Computed values

Pa2Sn4O9 (space group I4/m)
functional: r2SCAN
shear modulus: 21 GPa
Young's modulus: 55 GPa

SrSnO2 (space group Pbca)
functional: r²SCAN+rVV10
magnetic moment: 0.00 μB per atom

Ba2LuO5 (space group P2/c)
functional: r2SCAN
density: 6.41 g/cm³
energy above competing phases: 75 meV/atom
cohesive energy: 5.49 eV/atom

Cd3RhO6 (space group R-3)
functional: HSE06
calculated least direct gap: 0.49 eV

CoPd2CuGe2 (space group C2/m)
functional: r2SCAN
density: 9.59 g/cm³
energy above competing phases: 114 meV/atom
cohesive energy: 4.28 eV/atom
states at Fermi level: 0.32 per eV per atom

Lu2Pd3S6 (space group Im-3m)
functional: HSE06 with spin-orbit coupling
calculated band gap: 2.48 eV

Li4AsN3 (space group Ibca), (001) surface plane
functional: r2SCAN
surface energy: 1.22 J/m²

Ti4Te5 (space group I4/mmm)
functional: r²SCAN+rVV10
density: 6.55 g/cm³
energy above competing phases: 213 meV/atom
cohesive energy: 4.23 eV/atom
states at Fermi level: 0.59 per eV per atom

Pt2Al3Si (space group Pn-3m)
functional: r2SCAN
calculated band gap: 0.00 eV

LiCa6Ni3O12 (space group R32)
functional: r2SCAN
density: 4.18 g/cm³
energy above competing phases: 6 meV/atom
cohesive energy: 5.16 eV/atom

Fe6Ge2B (space group P-62m)
functional: r2SCAN
density: 7.96 g/cm³
energy above competing phases: 22 meV/atom
cohesive energy: 4.76 eV/atom
states at Fermi level: 0.51 per eV per atom

Fe2CuAuP2 (space group P21/m)
functional: r²SCAN+rVV10
magnetic moment: 0.00 μB per atom

LaYTa2O8 (space group C2)
functional: r2SCAN
formation energy: -3.52 eV per atom

Cu2MoO3 (space group Pm)
functional: r2SCAN
density: 5.70 g/cm³
energy above competing phases: 48 meV/atom
cohesive energy: 4.99 eV/atom
states at Fermi level: 0.15 per eV per atom

RbPO3 (space group Immm), (110) surface
functional: r2SCAN
ionization energy: 6.79 eV

Mn2Ga6P (space group Cmm2)
functional: r2SCAN
formation energy: -0.19 eV per atom

Cr4Si3 (space group Pna2_1)
functional: r2SCAN
density: 5.66 g/cm³
energy above competing phases: 37 meV/atom
cohesive energy: 4.18 eV/atom
states at Fermi level: 0.39 per eV per atom

CaPtW3O12 (space group R-3), start: HSE06
functional: derived from G0W0 from HSE06
widening of HSE06's gap by G0W0: 1.24 eV

trigonal FePO4
functional: r²SCAN+U
volume: 13.8 Å³ per atom
experimental value: volume = 13.73 Å³/atom (diffraction)

TaFe2As3 (space group Pmn21)
functional: r²SCAN+rVV10
density: 9.52 g/cm³
energy above competing phases: 50 meV/atom
cohesive energy: 4.84 eV/atom
states at Fermi level: 0.21 per eV per atom

BiScTe3 (space group R3m)
functional: r²SCAN+rVV10
density: 6.55 g/cm³
energy above competing phases: 23 meV/atom
cohesive energy: 3.69 eV/atom

TiMnFeAl (space group F-43m), (210) surface
functional: r2SCAN
surface energy: 2.11 J/m²

Be4AlO4N (space group R-3m)
functional: r²SCANh
calculated least direct gap: 7.09 eV
density: 3.25 g/cm³
energy above competing phases: 77 meV/atom

Mn4NH3 (space group Pm-3m)
functional: r2SCAN
volume: 8.0 Å³ per atom